zinc-blende AlSb was studied in LDA, where its volume equals 29 Å³ per atom. Experiment gives it a volume of 28.86 Å³/atom (diffraction).
Within LDA, NiCdO<sub>4</sub> in Imma, #74 (at 3 GPa) is found to have a volume of 13 Å³ per atom.
NaBiS<sub>2</sub> in R-3m, #166 (at 4.5 GPa) was studied in PBE+D3, where its volume equals 22 Å³ per atom.
Within PBEsol, YBaCuCrO<sub>5</sub> in P4mm, #99 is found to have a volume of 12 Å³ per atom.
In<sub>2</sub>GaAl<sub>2</sub>Sb<sub>5</sub> in R3m, #160 (-0.5% axial strain in the [1-100] direction) was studied in PBE+D3, where its volume equals 32 Å³ per atom.
luzonite-type Al<sub>0.25</sub>Ga<sub>0.75</sub>As was studied in PBEsol, where its volume equals 23 Å³ per atom.
Within PBE, NiBi<sub>4</sub> in P4/nbm, #125 is found to have a volume of 28 Å³ per atom.
Within GFN1-xTB (tight binding), rock-salt TiN is found to have a volume of 9 Å³ per atom. Experimentally, it has a volume of 9.49 Å³/atom (diffraction).
Hg2Zn2As2BrCl in P3m1 was studied in PBEsol, where its volume equals 26 Å³ per atom.
Co<sub>3</sub>In<sub>2</sub> in R-3m, #166 was studied in PET-OMat-S (machine-learned potential), where its volume equals 15 Å³ per atom.
Within PET-OMAD-S (machine-learned potential), ZrNbC<sub>2</sub> in R-3m, #166 is found to have a volume of 12 Å³ per atom.
Within SevenNet-l3i5 (machine-learned potential), Na<sub>2</sub>TaNbO<sub>6</sub> in Pmm2, #25 is found to have a volume of 13 Å³ per atom.